tetragonal BaPbTe2 (P4/mmm) | DFT-PBEsol | lowest optical phonon at the zone centre (negative if imaginary) -41.45 cm⁻¹
Cu4CoAl5 (P4/mmm) | DFT-r2SCAN (remark: doubtful: it includes the strain energy of another functional's geometry) | formation energy -0.29 eV per atom
CoPtNi2Si4 (Pm), -1% uniaxial strain along [100] | DFT-PBEsol | volume 12.4 Å³ per atom
monoclinic H2MgF4 (C2/m) | HSE06+D3(BJ) | theoretical band gap 8.85 eV
monoclinic NbTe2 (C2/m) | r2SCAN+D3(BJ) | shortest distance from Nb to another atom 2.668 Å
tetragonal Ta2FeCu (P4/mmm) | DFT-PBEsol | longitudinal speed of sound in a polycrystal 4.494 km/s | transverse speed of sound in a polycrystal 1.835 km/s | elastic Debye temperature 254.8 K
monoclinic Ag5SbS4 (C2/m) | PET-MAD-S 1.6 (machine-learned potential) | volume 20.2 Å³ per atom [experiment: Ag5SbS4 (Cmc21): volume = 20.80 Å³/atom (diffraction)]
monoclinic C4H7BrINTe2 (Cc), uniaxial strain ε = +1% along [001] | r2SCAN+SOC | hole mass (harmonic mean over directions) 2.459 m_e
tetragonal BaLuMn2O6 (P4/mmm) | LDA+U+SOC | net magnetic moment 0.66 μB per atom
trigonal Hf2Sn3S4Se6 (P3m1), (0001) biaxial strain, ε = +0.75% | r2SCAN+D3(BJ) | lattice constant a 3.763 Å | lattice constant c 30.36 Å | density 5.867 g/cm³ | mean distance to the nearest neighbour 2.638 Å | shortest distance from Hf to its first shell of neighbours 2.567 Å | longest distance from Hf to its first shell of neighbours 2.667 Å
87R-SiC, uniaxial strain ε = +1.5% along [1-100] | DFT-HSE06 | volume 10.4 Å³ per atom [experiment: unstrained SiC (R3m): volume = 10.36 Å³/atom (diffraction)]
Rb2Sc2Sb2S (I4/mmm) | WC (remark: doubtful: it includes the strain energy of another functional's geometry) | formation energy -1.15 eV per atom
tetragonal Mg5CrNi2O8 (P4/mmm) | DFT-r2SCAN | bulk modulus 181 GPa
tetragonal Al2O (I41/amd) | RPA@r2SCAN | formation energy -1.26 eV per atom
triclinic ordered Sr2AsCl0.5Br0.5 (P-1), external pressure of 1.5 GPa | DFT-r2SCAN | volume 30.5 Å³ per atom
Zr2PdNi3In2 (P-4m2) | DFT-HSE06 | volume 16.0 Å³ per atom